Calculated properties

Calculations on C₆N₆O₃ [P2₁, monoclinic] with r2SCAN+D3(BJ) (remark: doubtful) yield a m_h* (harmonic average over directions) of 5.141 m_0.
With HSE06 hybrid DFT, we obtain for BaPPt₂ [I4₁/amd, tetragonal] ((110) plane strained biaxially by +1.5%) an average volume per atom of 26.4 A^3/atom.
Calculations on Si₂Y [P6/mmm, hexagonal] (under uniaxial strain of +1% in the [0001] direction) with r2SCAN meta-GGA yield an a of 4.071 Å, a c-axis lattice parameter of 4.022 Å, a crystal density of 4.173 g cm⁻³, a mean nearest-neighbour (NN) spacing of 2.598 Å, a distance from yttrium to the closest atom in its first coordination shell of 3.093 Å and a largest Y–ligand distance in the first coordination shell of 3.093 Å. In experiments on unstrained Si2Y (P6/mmm), a = 3.85, c = 4.14 Å (diffraction). In experiments on unstrained Si2Y (hexagonal, P6/mmm), the density is 4.265 g/cm³ (X-ray).
With MS0, we obtain for Ag₅Al₂ [I4/mmm, tetragonal] (pressurized to 7.5 GPa) an electronic DOS in a window of about ±0.2 eV centered on the Fermi energy of 0.216 states/eV per atom.
Calculations on CaO₆Y₂Zr [R3, rhombohedral] with GAM yield a calculated E_g (direct) of 4.683 eV.
Calculations on C₄Cr₂MoTa [Pmm2, orthorhombic] (Pmm2 ordered phase, 67% dissimilar pairs) with RPA@r2SCAN yield an energy measured from that of the Pmm2 ordering with an unlike-pair fraction of 44% of -21.13 meV/atom.
With DFT (PBEsol), we obtain for AlCo₂Ga₂ [P3̄m1, trigonal] an E_f of -0.35 eV/atom.
Calculations on C20H16Br4FeS8Se8 [P-1] (-2.4% biaxial strain in the (010) plane) with DFT-LDA yield a magnetic moment per atom of 0.08 μB/atom.
With DFT (PBEsol), we obtain for InNbP2O8 [C2/m] an average electron effective mass of 1.20 m_0.
With RS-DDH, we obtain for Cl₆Mg₂Pb [P3̄1m, trigonal] ((0001) plane strained biaxially by +1.5%) a calculated electronic band gap of 6.21 eV.
With DFT (PBEsol), we obtain for HgSe₃SnZn [P3m1, trigonal] an electronic DOS in a window of about ±0.2 eV centered on the Fermi energy of 0.221 states/eV per atom.
Calculations on AuCuIn₈Ni₂ [P422, tetragonal] (sheared by +2.25% between the [001] and [110] axes) with DFT (PBEsol) yield an electronic DOS in a window of about ±0.4 eV centered on the Fermi energy of 0.421 states/eV per atom, an elastic strain energy of 0.561 meV/atom and a shear stress of 0.398 GPa.